DFT results

L10 CoPt [P4/mmm], +1.5% biaxial strain in the (001) plane / LDA (remark: doubtful) / MAE per atom (> 0 for easy axis): 0.821 meV per atom / MAE density (easy axis if positive): 10.31 MJ/m³; vs experimental value: unstrained CoPt (P4/mmm): magnetic anisotropy constant = 4.9 MJ/m³
TiMnIrPt [Pmmm] / PBEsol (remark: doubtful) / MAE per atom (> 0 for easy axis): -0.217 meV per atom / MAE density (easy axis if positive): -2.517 MJ/m³
RbMnSb [P4/nmm, No. 129] / PBEsol (remark: not the ground state; doubtful) / MAE per atom (> 0 for easy axis): 0.061 meV per atom
Co$_4$Pt$_5$Cu [P4/mmm, No. 123], under biaxial strain of +3% in the (001) plane, other dimensions fixed / PBEsol (remark: doubtful) / MAE per atom (> 0 for easy axis): 0.160 meV per atom / MAE density (easy axis if positive): 1.863 MJ/m³